zinc telluride (P6_422)
functional: PBE
cell volume per atom: 26.4 Å^3/atom
expt.: ZnTe (F-43m): volume 28.08 Å³/atom (diffraction)

Sr2PbTiO6 (Fm-3m)
functional: SevenNet-l3i5 (machine-learned potential)
polycrystalline P-wave velocity: 6.027 km/s
polycrystalline transverse sound velocity: 3.188 km/s
θD from elastic constants: 440.8 K

In4Cr3FeO8 (R-3m)
functional: PBE+U
cell volume per atom: 13.4 Å^3/atom

WMoTe4, isolated sheet
functional: PBEsol
E_vac − EF: 4.47 eV

Sc3GaO6 (R3)
functional: PET-OMat-S (machine-learned potential)
cell volume per atom: 11.5 Å^3/atom

V2NbTa2C5 (Immm), [010] axis strained uniaxially by -1.2%
functional: PBE
lattice parameter a: 3.100 Å
unit-cell edge length b: 4.330 Å
unit-cell parameter c: 15.47 Å
ρ: 9.860 g/cm^3
mean nearest-neighbour distance: 2.163 Å
smallest first-neighbour distance of vanadium: 2.157 Å

HfLiTeSe (R3m), external pressure of 8 GPa
functional: PBE
cell volume per atom: 20.0 Å^3/atom

NbMoN2 (P-3m1), ε_biax = +1% in the (0001) plane
functional: PET-MAD-S 1.6 (machine-learned potential)
total energy per atom referenced to zero strain: 3.283 meV atom⁻¹
average of the two in-plane principal stresses (tension taken as positive): 5.000 GPa

cadmoselite (cadmium selenide)
functional: HSE06@PBE
calculated band gap: 1.33 eV
expt.: band gap 1.8 eV (hexagonal)

tantalum digermanide (P6_222), (10-10) plane strained biaxially by -4.5%, remaining dimensions unchanged
functional: r²SCAN
mean nearest-neighbour distance: 2.552 Å
smallest first-neighbour distance of tantalum: 2.566 Å
d_max from Ta to its first coordination shell: 2.912 Å

Os3NiSb3As5 (Pm), -2% biaxial strain in the (001) plane
functional: optB88-vdW
remark: doubtful
N(E) within ~0.4 eV of EF: 0.266 states/eV per atom

Na2TaNbO6 (P4/mmm), external pressure of 12 GPa
functional: PET-OMat-S (machine-learned potential)
cell volume per atom: 12.0 Å^3/atom